Computed values

RuO2 (Pa-3) by B3LYP -> heat of formation -1.08 eV/atom [observed: RuO2 (P42/mnm): formation enthalpy = -72.8 kcal/mol (298 K)]
transjordanite (dinickel phosphide) by PBE+U -> spin moment of nickel 0.85 μ_B
RbSc(SeO$_3$)$_2$ (P6$_3$mc), on the r2SCAN structure by r²SCAN0 -> calculated VBM–CBM gap 7.00 eV [observed: optical gap = 4.9 eV (298 K, UV-vis diffuse reflectance)]
Cs$_2$Sb (Pnma) by revPBE (remark: it relaxed far from the starting structure) -> unit-cell parameter a 17.052 Å, lattice parameter b 6.693 Å, length of lattice vector c 11.513 Å [observed: a = 15.985, b = 6.319, c = 10.995 Å (diffraction, on the paper's own axes)]
LaRh (Cmcm) by r²SCAN0 -> unit-cell parameter a 3.963 Å, lattice parameter b 11.408 Å, length of lattice vector c 4.160 Å
BiMg$_2$VO$_6$ (Pnma) by HSE06 -> heat of formation -2.33 eV/atom
Ba$_3$V$_4$O$_{13}$ (C2/c) by BLYP (remark: it relaxed far from the starting structure) -> static k value 11.1 [observed: static permittivity = 9.6 (polycrystal, microwave dielectric measurement)]
Pd2ZrGa (Fm-3m) by r²SCAN-L -> volume per atom 16.7 Å³ per atom